Simulation summary

crystal  symmetry  case  measured  method  remark  result
lanthanum lutetium oxide (LaLuO3)  P-6m2, No. 187  -  LaLuO3 (Pnma): optical gap = 5.6 eV (at an unstated temperature, on a single crystal)  HSE06 hybrid DFT  -  calculated VBM–CBM gap 3.16 eV
Heusler FeCo2Si  -  -  ordered moment = 2.6 μB (L2_1 full Heusler, for Fe, 300 K, XMCD at L2)  DFT (PBEsol)  -  DOS near EF (about ±0.2 eV) 1.181 states/eV per atom; mean Fermi speed 2.147 10⁵ m/s; spin polarisation near the Fermi level -68.76 %; largest atomic spin magnetic moment 2.723 μ_B
ZnCaOTe  P63mc, No. 186  lattice fixed to that of SrZnOTe  -  evGW0@r²SCAN  -  calculated minimum direct band gap 2.912 eV
Ni3Y2P4  P-4m2, No. 115  -  -  DFT (PBEsol)  -  bulk modulus B 148 GPa
Al2In3NP4  Imm2, No. 44  -  -  r2SCAN meta-GGA  -  volume 20.9 Å3/atom
Li2Al2TeSe3  C2  -  -  PET-OMAD-S (machine-learned potential)  -  volume 24.4 Å3/atom
TaCu2Al3  P4/mmm  -  -  HSE06 hybrid DFT  -  DOS near EF (about ±0.2 eV) 0.291 states/eV per atom
A15 V3Pt  Pm-3n  +2.4% biaxial strain in the (001) plane, other dimensions held  -  MS-PBEl  -  DOS near EF (about ±0.2 eV) 1.386 states/eV per atom; E_strain 24.12 meV atom⁻¹; mean in-plane stress σ∥ (positive = tensile) 11.20 GPa
Li2Ag4CaSr5  C2/m, No. 12  -  -  DFT-LDA  -  volume 27.3 Å3/atom
RhRuCaP2  I-4m2, No. 119  lattice fixed to that of SrRuRhP2  -  r2SCAN meta-GGA  -  ρλ along the c-axis 35.91 10⁻¹⁶ Ω m²
Al3Rh2Ir  P4/mmm, No. 123  -  -  r2SCAN meta-GGA  -  volume 13.3 Å3/atom
Ag2CaGeSi  I4mm, No. 107  -  -  DFT (PBEsol)  -  bulk modulus B 84 GPa
OsNb11  Immm, No. 71  P = 3 GPa  -  r2SCAN meta-GGA  -  DOS near EF (about ±0.4 eV) 1.056 states/eV per atom
AlCa2AsO6  Fm-3m, No. 225  -  -  DFT (PBEsol)  -  ΔHf -2.54 eV per atom
Hf2CuH2  I4/mmm  -  -  SevenNet-0 (machine-learned potential)  doubtful: it relaxed to a cell whose proportions differ from the given one's by over 8%  volume 12.1 Å3/atom
CsRb4I5  Immm  -  -  HSE12s  -  volume 52.9 Å3/atom